Calculations on tetragonal ordered LaSc2In1.5Ga1.5 (I4/mmm) with LDA (remark: doubtful: it includes the strain energy of another functional's geometry) yield a formation energy of -0.55 eV per atom. Calculations on tetragonal ordered Ga2SnTe0.5S0.5 (I-4) with TM (remark: doubtful: the gap is so narrow that the bands may be inverted) yield an effective mass of electrons of 0.03 m0. With HSE06, we obtain for orthorhombic iron monoaluminide (Imma) (at 4 GPa) (remark: doubtful: the cells may differ in a second way, such as a distortion that only some of them made, so their differences needn't come from the stated change) a softest optical mode frequency at q = 0 (negative if unstable) of 126.9 cm-1. Calculations on Ba4PBiO (I4mm) (+0.75% shear strain between [100] and [001]) with SevenNet-l3i5+D3(BJ) (machine-learned potential) (remark: without LO-TO splitting) yield a top zone-centre optical mode of 259 cm-1. Calculations on tetragonal Sc3RuAg2 (P4/mmm) with rev-vdW-DF2 yield a volume per atom of 18.5 Å^3/atom. Calculations on orthorhombic Ta4ZrNbW2Co4 (Amm2) ((001) in-plane biaxial strain of +0.75%) with PET-OMAD-S (machine-learned potential) yield a softest optical mode frequency at q = 0 (negative if unstable) of 82.76 cm-1. Calculations on tetragonal Cs2SrF4 (I4/mmm) ((001) in-plane biaxial strain of +1%) with r2SCAN+rVV10+SOC yield a volume per atom of 23.7 Å^3/atom. Calculations on monoclinic Rb2HSeI (P2_1/m) with r2SCAN yield a formation energy of -1.23 eV per atom. Calculations on tetragonal Pd3NiSi2 (P-4m2) with HSE06 yield a theoretical energy gap of 0.00 eV. With HSE06, we obtain for RbLiBr2 (Immm) (at 1.5 GPa) a theoretical direct band gap of 5.511 eV. Calculations on rhombohedral ordered Sn0.4Ge0.6Se0.2Te0.8 (R3m) ((11-20) in-plane biaxial strain of -0.8%) with r2SCAN+rVV10 yield a softest optical mode frequency at q = 0 (negative if unstable) of 34.09 cm-1. Calculations on orthorhombic Nb5In3 (Cmmm) with PET-OMat-S (machine-learned potential) yield a B_0 of 135 GPa. With optB88-vdW, we obtain for Cd2Hg2SSeTe2 (Amm2) a highest phonon frequency at q = 0 for the cell used in the calculation of 231.0 cm-1 and a mixing energy relative to Hg4SSeTe2 and Cd4SSeTe2 in the Amm2 structure of 1.992 meV per atom. Calculations on tetragonal Mg8Cu2AlZn (P422) with LDA yield a density of states within about 0.4 eV of the Fermi energy of 0.346 states/eV per atom and a mixing energy relative to Mg4CuZn and Mg4CuAl in the I422 structure of 1.948 meV per atom. With PBEsol, we obtain for VWRhAu (Pmmm) a B_0 of 266 GPa. With mBEEF, we obtain for SnSi5N8 (Pm) a formation energy of -0.92 eV per atom. Calculations on monoclinic ordered HfZrGe0.5Si0.5 (C2) with SG4 yield a density of states within about 0.4 eV of the Fermi energy of 0.531 states/eV per atom and a mixing energy relative to Hf4GeSi and Zr4GeSi in the I422 structure of 1.809 meV per atom. With SCAN, we obtain for InNiBi (F-43m) a volume per atom of 21.4 Å^3/atom. Calculations on rhombohedral Lu2C3N6 (R32) ((10-10) in-plane biaxial strain of +0.75%) with r2SCAN yield a volume per atom of 15.2 Å^3/atom. Experiment gives unstrained Lu2C3N6 (R32) a volume of 15.16 Å³/atom (293 K, diffraction). Calculations on ullmannite-type IrBiSe with vdW-DF3-opt1 yield a formation energy of -0.25 eV per atom. With LDA, we obtain for trigonal HfW4VN6 (P3m1) (remark: not the ground state; doubtful: it includes the strain energy of another functional's geometry) a formation energy of -0.72 eV per atom. With HSE06, we obtain for orthorhombic Ir2CuZn3 (Cmmm) (lattice fixed to that of Ir2AuZn3) a softest optical mode frequency at q = 0 (negative if unstable) of 53.20 cm-1. With r2SCAN+D3(BJ), we obtain for monoclinic BiRhCl6 (C2) (lattice fixed to that of BiRhBr6) (remark: without LO-TO splitting) a top zone-centre optical mode of 299 cm-1. With PET-OMat-S (machine-learned potential), we obtain for monoclinic CdSnS (P2_1/m) (remark: doubtful: the cells may differ in a second way, such as a distortion that only some of them made, so their differences needn't come from the stated change) a volume per atom of 27.3 Å^3/atom.